Simulation summary

| formula | symmetry | theory | computed band gap [eV] | experiment |
|---|---|---|---|---|
| lanthanum aluminum fluoride LaAlF6 | R-3m | r2SCAN0 | 10.25 | - |
| Na5Li(O2)3 | P-62m | DD-RSH-CAM | 6.74 | - |
| Li2MgGeO4 | Pc | r2SCAN | 4.81 | Li2MgGeO4 (orthorhombic Pmn2_1, Pmn21): band gap = 5.47 eV (powder, 300 K, diffuse reflectance spectroscopy) |
| Cs2NiCl6 | Fm-3m | HSE06 | 1.88 | - |
| NaYMo2O8 (sodium yttrium molybdate) | P422 | r2SCAN | 2.92 | - |
| TiMn4Co10Ge5 | I4/m | r2SCAN | 0.00 | - |
| chalcopyrite silver gallium telluride | - | HSE06 | 1.24 | band gap = 1.31 eV (chalcopyrite, 300 K, direct) |
| rubidium gold sulfide RbAuS3 | C2/c | HSE06 | 2.77 | - |
| YBr3 | R-3 | HSE06 | 5.08 | - |
| CdPoO3 | Cc | HSE06 | 3.71 | - |
| silver rhodium selenide AgRhSe2 | R-3m | HSE06 | 0.41 | - |
| Cs2NiSbAs | Amm2 | HSE06 | 1.30 | - |